Simulation summary

[DFT (PBE)] Ca1 Mg2 Sb2 (P-3m1), under uniaxial strain of -1.2% in the [1-100] direction (remark: without LO-TO splitting): top zone-centre optical mode = 241 1/cm
[PET-OMAD-S (machine-learned potential)] ZrS2 (zirconium disulfide) (Pca21): average volume per atom = 19.5 Å^3/atom
[PET-OMat-S+D3(BJ) (machine-learned potential)] ordered In0.5Ga0.5Se (P-3m1): second-order elastic constant C44 = 8.75 GPa
[r2SCAN meta-GGA] Cd1 F1 H3 Mg1 (Amm2): calculated energy gap = 2.36 eV
[DFT (PBE)] Rb2PtC2 (P-3m1) (remark: without LO-TO splitting): top zone-centre optical mode = 1776 1/cm [experiment: highest zone-centre phonon = 1833 cm⁻¹ (powder, Raman)]
[DFT (PBE)] ordered Si0.5Sn0.5 (Imm2) (remark: without LO-TO splitting): top zone-centre optical mode = 417 1/cm
[MACE-MPA-0+D3(BJ) (machine-learned potential)] Ba2 O6 Pb1 Sn1 (Fm-3m) (remark: without LO-TO splitting): top zone-centre optical mode = 699 1/cm
[DFT (PBEsol)] ordered CdSe0.5Te0.5 (R3m), +2% biaxial strain parallel to (0001), zero out-of-plane strain: calculated energy gap = 0.15 eV
[DFT (PBE)] Au1 Fe1 V2 (P4/mmm): magnetic moment = 0.16 Bohr magnetons per atom
[DFT (PBE)] Ag8 Cs1 Lu1 Sb4 (C2/m): average volume per atom = 24.1 Å^3/atom
[PBE0@PBE] InAlBN3 (Cmcm): calculated direct band gap = 2.973 eV
[SevenNet-0 (machine-learned potential)] Eu1 Se2 Sr1 (P4/mmm): K_0 = 43 GPa
[DFT-LDA] Ce2 I2 Te1, two-dimensional (2D) nanosheet: magnetic moment = 0.39 Bohr magnetons per atom
[DFT (PBE)] InSb (indium antimonide) (Pmmn): unit-cell parameter a = 4.320 Å, unit cell dimension b = 6.030 Å, unit-cell parameter c = 4.441 Å, D_calc = 6.791 g cm⁻³, avg. NN distance r_NN = 3.053 Å, min. Sb–1NN distance = 3.053 Å [experiment: InSb (zincblende, F-43m): density = 5780 kg/m³ (298 K)]
[SevenNet-l3i5 (machine-learned potential)] Mn2 V1 (P63/mmc): Hill shear modulus = 80.76 GPa, E_Hill = 218.1 GPa, second-order elastic constant C11 = 379.4 GPa, second-order elastic constant C12 = 210.8 GPa, second-order elastic constant C13 = 170.3 GPa, second-order elastic constant C33 = 337.4 GPa
[PET-MAD-S 1.6 (machine-learned potential)] B1 O4 V1 (I-4), under uniaxial strain of -0.8% in the [110] direction: average volume per atom = 13.4 Å^3/atom
[HSE03] CuCrO2 (cuprous chromite) (C2/m), under 20 GPa: magnetic moment = 0.00 Bohr magnetons per atom
[HSE06 hybrid DFT] rock salt calcium sulfide (Fm-3m), biaxial ε_∥ = +2.4%, (111) plane: calculated direct band gap = 4.284 eV [experiment: unstrained CaS (NaCl type, Fm-3m): smallest direct gap = 5.34 eV (single crystal, 2 K, direct gap at X point)]
[r2SCAN meta-GGA] body-centered cubic niobium: electronic density of states near the Fermi level (within about 0.2 eV) = 1.450 states/eV per atom, mean Fermi speed = 5.860 10⁵ m/s
[DFT (PBE)] C1 Ge1 Si2 (Pm): average volume per atom = 15.2 Å^3/atom
[MACE-MPA-0 (machine-learned potential)] Hf4CdAlC2 (P-6m2): Hill shear modulus = 74.48 GPa, E_Hill = 186.5 GPa, second-order elastic constant C11 = 245.2 GPa, second-order elastic constant C12 = 83.20 GPa, second-order elastic constant C13 = 66.71 GPa, second-order elastic constant C33 = 209.6 GPa
[DFT (PBEsol)] Mg2SSe (R3m): electron effective mass = 0.22 m0
[SevenNet-l3i5 (machine-learned potential)] GaAl2F9 (P4/mmm): formation energy from the elements = -3.26 eV atom⁻¹
[DFT (PBE)] Al3 Bi1 P1 Sb1 (P3m1): Hill shear modulus = 27.19 GPa, E_Hill = 69.41 GPa, second-order elastic constant C11 = 89.50 GPa, second-order elastic constant C12 = 36.93 GPa, second-order elastic constant C13 = 26.53 GPa, second-order elastic constant C33 = 107.2 GPa